BaPCl (Cc, #9), (010) slab, 4.7 Å slab by HSE06@PBE -> ionization energy 4.2 eV
WS2 (P63/mmc, #194), sheet, 2-layer stack by GGA-PBE -> ionization energy 5.3 eV [lab value: WS2 (R3m): ionisation energy = 5.74 eV (film, 1 layer)]
rutile TiO2, (001) slab, 8.9 Å slab by WC -> ionization energy 6.4 eV [lab value: ionisation energy = 7.36 eV (single crystal, (001) face, photoelectron spectroscopy)]
ordered MgS0.5Se0.5 (R3m, #160), (11-20) slab, 10.1 Å slab by LDA -> ionization energy 6.4 eV
NaNbO3 (R3c), (11-20) surface, 5.5 Å film by LDA -> ionization energy 6.0 eV
Hg2Zn2Se2TeS (R3m), (11-20) surface, 8.6 Å film by GGA-PBE -> ionization energy 5.5 eV
InGa2P3 (P3m1, #156), (11-20) slab, 5.9 Å slab by PBEsol+D3 -> ionization energy 5.4 eV
Ga5As2Sb3 (R3m), (11-20) surface, 8.5 Å film by GGA-PBE -> ionization energy 4.7 eV
AgInSe2 (P4/nmm, #129), (100) slab, 7.9 Å slab by GGA-PBEsol -> ionization energy 4.7 eV
GeSc2Se2Te2 (Imm2, #44), (100) slab, 5.7 Å slab by GGA-PBE -> ionization energy 4.8 eV
ordered ZnS0.4Se0.4Te0.2 (Imm2, #44), (010) slab, 6.0 Å slab by r²SCAN -> ionization energy 5.4 eV
GeBiSbTe4 (R3m, #160), sheet, 2-layer stack by LAK (remark: doubtful) -> ionization energy 5.1 eV